Simulation summary

PET-OMAD-S (machine-learned potential) predicts that HfTiV4H8 (space group I-4, tetragonal) (P = 4 GPa) has a volume of 7.4 Å³/atom. When PbFCl (P4/nmm) is measured, the volume is 20.31 Å³/atom (diffraction). PBEsol gives matlockite PbFCl a volume of 19.8 Å³/atom. CHGNet 0.3.0 (machine-learned potential) predicts that Al2InN3 (space group P-3m1) has a volume of 10.1 Å³/atom. RPBE predicts that BaCd2S3 (space group Cmmm, orthorhombic) has a volume of 30.3 Å³/atom. When PtFe (P4/mmm) at ambient pressure is measured, the volume is 13.80 Å³/atom (diffraction). PBE gives PtFe (space group Pm-3m, cubic) (P = 7.5 GPa) a volume of 13.8 Å³/atom. In experiments on unstrained WP2 (Cmc21), the volume is 14.64 Å³/atom (diffraction). PET-OMAD-S (machine-learned potential) predicts that WP2 (space group Cmc21) (-1.2% uniaxial strain along [100]) has a volume of 14.4 Å³/atom. RPBE gives In2PAs (space group P3m1) a volume of 29.3 Å³/atom. PET-OMat-S (machine-learned potential) gives Te2SeO9 (space group P-3m1) (at 4 GPa) a volume of 13.1 Å³/atom. Experiment gives BaZrO3 (Pm-3m) a volume of 14.73 Å³/atom (diffraction). PBEsol predicts that cubic BaZrO3 (space group Pm-3m, cubic) has a volume of 14.6 Å³/atom. PBE predicts that In3GaP2As2 (space group P-4m2, tetragonal) has a volume of 26.6 Å³/atom. PBEsol predicts that ordered W0.5Mo0.5Al5 (space group P312, trigonal) has a volume of 15.2 Å³/atom. EAM (force field) gives AlMoCo4 (space group F-43m, cubic) a volume of 13.3 Å³/atom. PBEsol gives GeSiO3 (space group Pm-3m, cubic) a volume of 9.2 Å³/atom. PBEsol predicts that Pt2CuPb (space group Fm-3m, cubic) has a volume of 16.3 Å³/atom. revPBE+D3(BJ) gives wurtzite AlP (+2% (0001) biaxial strain) a volume of 20.5 Å³/atom. MACE-MPA-0 (machine-learned potential) predicts that Co2PBr (space group P-6m2, hexagonal) (-0.5% (0001) biaxial strain) has a volume of 15.1 Å³/atom.